First-principles data

- FeAsO4 [I4_1md, tetragonal]: HSE06 hybrid DFT calculated VBM–CBM gap 2.1 eV
- CoF3 [C2/c, monoclinic]: r2SCAN+U fit to orders θCW (fit to energies of magnetic configurations) -565 K, magnon velocity from energy mapping 22.9 km s⁻¹, Néel temperature in the mean-field approximation from a fit to the energies of magnetic configurations 522 K
- Rb2PdBi2 [Cmcm]: r2SCAN+rVV10 bulk modulus 18 GPa
- Na2Mg2TeO6 [C222_1, orthorhombic]: r2SCAN meta-GGA calculated density 4.00 g/cc, energy relative to competing phases 9 meV per atom, energy of cohesion 4.38 eV per atom
- ReRu2B3 [I4_1md, tetragonal]: r2SCAN meta-GGA calculated density 11.36 g/cc, energy relative to competing phases 47 meV per atom, energy of cohesion 6.77 eV per atom, total density of states (TDOS) at EF 0.31 per eV per atom
- calcite-type ZnCO3, start: r²SCAN: GW (G₀W₀@r2SCAN) calculated VBM–CBM gap 6.9 eV
- RbAuBr3 [C2/m, monoclinic]: PBE0 magnetization M 0.0 μB per atom
- Mn3FeGaS6 [P6_3, hexagonal]: HSE06 hybrid DFT magnetization M 0.0 μB per atom
- LaYCl6 [P2_1/m, monoclinic]: r2SCAN meta-GGA calculated smallest direct band-gap energy Eg,dir 4.37 eV
- ZrVGe [P4/nmm, tetragonal]: DFT (PBE) E_form -0.7 eV per atom
- Y3Au7In2 [Immm]: r2SCAN meta-GGA E_form -0.7 eV per atom
- ThNpF9 [P422, tetragonal]: r2SCAN meta-GGA calculated density 7.73 g/cc, energy relative to competing phases 81 meV per atom, energy of cohesion 5.55 eV per atom
- U2Cu3Al [P63/mmc]: r2SCAN meta-GGA atomic volume 17 A^3/atom
- La3Au3Sb4 [I-43d, cubic]: r2SCAN+rVV10 atomic volume 26 A^3/atom
- Ag3F8 [Cmce, orthorhombic]: r2SCAN meta-GGA calculated density 5.35 g/cc, energy relative to competing phases 29 meV per atom, total density of states (TDOS) at EF 0.17 per eV per atom
- TlGaTe2 [I4/mcm, tetragonal]: HSEsol calculated VBM–CBM gap 0.8 eV; vs experiment: band gap = 0.84 eV (thermal gap from electrical transport)
- Be2BPN4 [Pc, monoclinic]: r2SCAN meta-GGA E_form -1.2 eV per atom
- Hg9O8Cl2 [P-1, triclinic]: r2SCAN+D4 atomic volume 18 A^3/atom
- TiRePdAl [F-43m, cubic]: r2SCAN meta-GGA calculated density 10.47 g/cc, energy of cohesion 5.53 eV per atom, total density of states (TDOS) at EF 0.133 per eV per atom
- Ca2BeSi2O7 [P-421m]: r2SCAN meta-GGA magnetization M 0.0 μB per atom
- LiRhF4 [C2/m, monoclinic]: r2SCAN+rVV10 atomic volume 11 A^3/atom
- SbICl8 [Cm, monoclinic]: optB86b-vdW E_form -0.6 eV per atom
- HgSc2F8 [C2/m, monoclinic]: r2SCAN meta-GGA atomic volume 11 A^3/atom
- K3ZnPH2 [R3m, rhombohedral]: r2SCAN meta-GGA magnetization M 0.0 μB per atom